First-principles data

Compound  Symmetry  Case  Functional  Result  measured
ordered Ta$_{0.75}$Nb$_{0.25}$S$_2$  -  As incorporated on the S sublattice (next to 1 Nb and 2 Ta) in a sheet, 1 out of 24  DFT (PBEsol)  lattice parameter a 6.597 Å; geometric thickness (center to center of the outermost atoms) 3.472 Å; doped-site bond distance d$_{avg}$, averaged over the 3 nearest neighbours 2.652 Å; areal strain based on area per atom -0.320 %  -
Co$_3$Ti$_3$Ge$_2$Si  No. 174  -  DFT (PBEsol)  lattice parameter a 6.033 Å; lattice constant c 3.726 Å  -
ordered Ti$_2$In$_{0.5}$Al$_{0.5}$C  No. 187  -  DFT-LDA  lattice parameter a 3.050 Å; lattice constant c 13.68 Å  -
antifluorite Mg2Sn  Fm-3m  -  DFT (PBEsol)  lattice parameter a 6.741 Å  a = 6.77 Å (fluorite type)
AlGa$_2$As$_3$  No. 156  Pb incorporated on the Ga sublattice (site 1 of 2), 1 out of 8  r2SCAN meta-GGA  lattice parameter a 4.067 Å; lattice constant c 9.931 Å; doped-site bond distance d$_{avg}$, averaged over the 4 nearest neighbours 2.723 Å; lattice volume change on a per-atom basis 4.014 %  -
wurtzite InN  P63mc  Zn substituting for In, 1 in 18  DFT (PBE)  lattice parameter a 3.566 Å; lattice constant c 5.771 Å; doped-site bond distance d$_{avg}$, averaged over the 4 nearest neighbours 2.088 Å; lattice volume change on a per-atom basis -1.242 %  -
ordered MoSe$_{0.5}$Te$_{1.5}$  No. 156  Bi incorporated on the Se sublattice, 1 out of 4  r2SCAN+D3(BJ)  lattice parameter a 3.506 Å; lattice constant c 13.73 Å; doped-site bond distance d$_{avg}$, averaged over the 3 nearest neighbours 2.813 Å; lattice volume change on a per-atom basis 1.064 %  -
Ni$_2$YSi$_2$  No. 139  -  DFT (PBE)  lattice parameter a 3.970 Å; lattice constant c 9.549 Å  a = 3.959, c = 9.55 Å (diffraction)